r2SCAN meta-GGA run on Mg2VO3 in Imm2 finished: average volume per atom = 9 Å^3/atom
DFT (PBE) run on orthorhombic CrZrP in Pnma finished: volumetric elastic modulus = 158 GPa, rigidity modulus = 104 GPa, elastic modulus = 256 GPa
r²SCAN+rVV10 run on orthorhombic Au2CdSe2 in C222 finished: density = 8.22 g/cc, energy relative to the most stable decomposition products = 136 meV per atom, cohesive energy = 3.06 eV atom⁻¹
DFT (PBEsol) run on monoclinic AuCsS3 in P21/c finished: density = 4.91 g/cc
DFT (PBE) run on CsCr5Se8 in C2/m finished: largest atom-resolved magnetic moment = 2.78 μ_B, volume magnetization μ_0M = 0.00 T, E(lowest non-FM order) − E(FM) = -17 meV per magnetic atom
DFT (PBE) run on tetragonal NaCl in P42/mnm finished: magnetic moment = 0.0 μB/atom
r²SCAN+rVV10 run on CdSi4P4Cl2 in P312 finished: average volume per atom = 22 Å^3/atom
r2SCAN meta-GGA run on monoclinic MnRbF4 in P21/c finished: spin polarisation of the current along its most favourable direction = 0.0 %, largest altermagnetic band splitting = 0.00 eV, avg. altermagnetic splitting ΔE_avg = 0.000 eV, E(lowest non-altermagnetic order) − E(lowest altermagnetic order) = -25.1 meV per magnetic atom
DFT (PBE) run on tetragonal GaReSc in P4/nmm finished: enthalpy of formation = -0.3 eV atom⁻¹
r2SCAN meta-GGA run on cubic GdNa3O3 in Pm-3m (remark: the magnetic order is undecided) finished: magnetic moment = 1.0 μB/atom
DFT (PBE) run on TbTe in Pm-3m finished: average volume per atom = 27 Å^3/atom; vs expt.: TbTe (Fm-3m): volume 28.89 Å³/atom (diffraction)
a fit to the RPA's screening (on r²SCAN's bands) run on tetragonal In2CdSe4 in P-42m finished: screening wave vector = 1.18 Å⁻¹
DFT (PBE) run on tetragonal Li3FeO6 in P-4c2 finished: magnetic moment = 0.0 μB/atom
r2SCAN meta-GGA run on hexagonal BeBaSiO4 in P63 finished: enthalpy of formation = -3.2 eV atom⁻¹
HSE06 hybrid DFT run on KLi2F3 in Immm finished: computed energy gap = 9.5 eV
r²SCAN+rVV10 run on tetragonal ZnAgK2F6 in I4/m finished: magnetic moment = 0.0 μB/atom
r2SCAN meta-GGA run on Os3Be5Si in P-62m finished: enthalpy of formation = -0.2 eV atom⁻¹
PBE+U run on Gd2Ge2WSiO12 in C2 (remark: the magnetic order is undecided) finished: largest atom-resolved magnetic moment = 6.80 μ_B, volume magnetization μ_0M = 0.75 T, E(lowest non-FM order) − E(FM) = 0.0 meV per magnetic atom
DFT (PBE) run on SmRhIn in P-62m (remark: 4f moments left out) finished: magnetic moment = 0.0 μB/atom
r2SCAN meta-GGA run on KMnRhS3 in Cmcm finished: magnetic moment = 0.0 μB/atom
r²SCANh run on triclinic Ca2Se2O7 in P-1 finished: enthalpy of formation = -1.9 eV atom⁻¹
DFT (PBE) run on VO2 in P42/nmc finished: density = 3.21 g/cc, energy relative to the most stable decomposition products = 168 meV per atom, cohesive energy = 6.08 eV atom⁻¹, DOS at E_F = 0.49 per eV per atom; vs expt.: VO2 (monoclinic, P21/c): cohesive energy 5.9241 eV per atom (0 K); VO2 (P21/c): density 4.65 g/cm³ (specific gravity)
r²SCAN+rVV10 run on monoclinic AlNi2NaO6 in C2/m finished: computed energy gap = 1.8 eV
r2SCAN meta-GGA run on hexagonal ZrHfP in P63mc finished: density = 8.04 g/cc, energy relative to the most stable decomposition products = 299 meV per atom, cohesive energy = 6.00 eV atom⁻¹, DOS at E_F = 0.93 per eV per atom